Computed values

According to HSE06, KScBr4 (No. 14) has a volume per atom of 35.4 Å^3/atom.
At the HSE06 level, TbBiO3 (No. 161) shows a volume per atom of 16.6 Å^3/atom.
According to r2SCAN+rVV10, LiGa6Ge (R-3m) (no spin) has a volume per atom of 20.2 Å^3/atom.
According to r2SCAN+rVV10, delafossite AgScO2 has a volume per atom of 13.6 Å^3/atom.
According to r2SCAN+rVV10, InGa3S4 (Pnma) has a volume per atom of 22.5 Å^3/atom.
At the HSE06+D3 level, Bi2Se2S (R-3m) shows a volume per atom of 26.3 Å^3/atom.
According to r2SCAN, HfNbC2 (R-3m) has a volume per atom of 11.8 Å^3/atom.
According to r2SCAN+rVV10, HfSn2S4 (No. 62) has a volume per atom of 23.7 Å^3/atom.
At the r2SCAN level, Y2NBr2 (No. 164) shows a volume per atom of 23.1 Å^3/atom.
At the r2SCAN+U level, FeCrRhO4 (No. 74) shows a volume per atom of 10.9 Å^3/atom.
At the r2SCAN level, AuVO3 (Fmmm) shows a volume per atom of 15.5 Å^3/atom.
According to r2SCAN+rVV10, ZnAlAsTe (No. 160) has a volume per atom of 25.2 Å^3/atom.
At the r2SCAN level, NaYF4 (sodium yttrium fluoride) (No. 141) shows a volume per atom of 13.0 Å^3/atom.
According to r2SCAN+rVV10, WC-type zirconium monotelluride has a volume per atom of 24.0 Å^3/atom. Experimentally, it has a volume of 23.68 Å³/atom (diffraction).
At the r2SCAN level, Cd4TeS3 (No. 156) shows a volume per atom of 27.6 Å^3/atom.
According to r2SCAN, GaAl6Sb7 (No. 173) has a volume per atom of 29.4 Å^3/atom.
At the HSE06 level, CsZnGaSb2 (I-4m2) shows a volume per atom of 32.0 Å^3/atom.
At the r2SCAN level, Hf4Sb5Te3 (Pmm2) shows a volume per atom of 25.2 Å^3/atom.
According to HSE06, LiMgH3 (No. 62) has a volume per atom of 9.2 Å^3/atom.
According to r2SCAN, LiAgGa2Se4 (No. 82) has a volume per atom of 24.1 Å^3/atom.
According to r2SCAN, Sc2MgO (No. 166) has a volume per atom of 17.2 Å^3/atom.
At the r2SCAN+U+rVV10 level, MnV3Cl8 (No. 164) shows a volume per atom of 21.9 Å^3/atom.
At the r2SCAN+rVV10 level, HgMoAsPSe2 (No. 156) (no spin) shows a volume per atom of 22.5 Å^3/atom.
According to r2SCANh, HgZnSi2As3P (No. 1) has a volume per atom of 21.9 Å^3/atom.
At the r2SCAN+rVV10 level, NaC4 (No. 166) shows a volume per atom of 16.1 Å^3/atom.
According to r2SCAN+rVV10, Sn5S (Pmma) has a volume per atom of 34.0 Å^3/atom.
According to HSE06, CaZn2Ti2Nb2O12 (No. 148) has a volume per atom of 11.7 Å^3/atom.
At the r2SCAN level, BiSc7Se12 (C2/m) shows a volume per atom of 25.4 Å^3/atom.
At the HSE06+D3 level, CdBrCl (R3m) shows a volume per atom of 26.4 Å^3/atom.
At the r2SCAN+rVV10 level, MgGe2Sb2Se2 (No. 166) shows a volume per atom of 27.4 Å^3/atom.
At the r2SCAN+rVV10 level, Lu3Se4 (No. 139) shows a volume per atom of 24.4 Å^3/atom.
According to r2SCAN+U, ScAl2MoO6 (No. 166) has a volume per atom of 10.5 Å^3/atom.